1. BN (space group Fmm2): rev-vdW-DF2 (remark: without LO-TO splitting) highest optical phonon frequency at Γ 1342 cm⁻¹; vs observed: BN (hexagonal, AA' stacking, P63/mmc): highest zone-centre phonon = 1366 cm⁻¹ (Raman spectroscopy)
2. In2Ir2B (space group Immm), 4.5 GPa: r2SCAN (remark: without LO-TO splitting) highest optical phonon frequency at Γ 634 cm⁻¹
3. double perovskite La2MgGeO6, [11-20] axis strained uniaxially by +2%: r2SCAN (remark: without LO-TO splitting) highest optical phonon frequency at Γ 713 cm⁻¹
4. Sn7Ge (space group Cm): PET-OMat-S (machine-learned potential) (remark: without LO-TO splitting) highest optical phonon frequency at Γ 197 cm⁻¹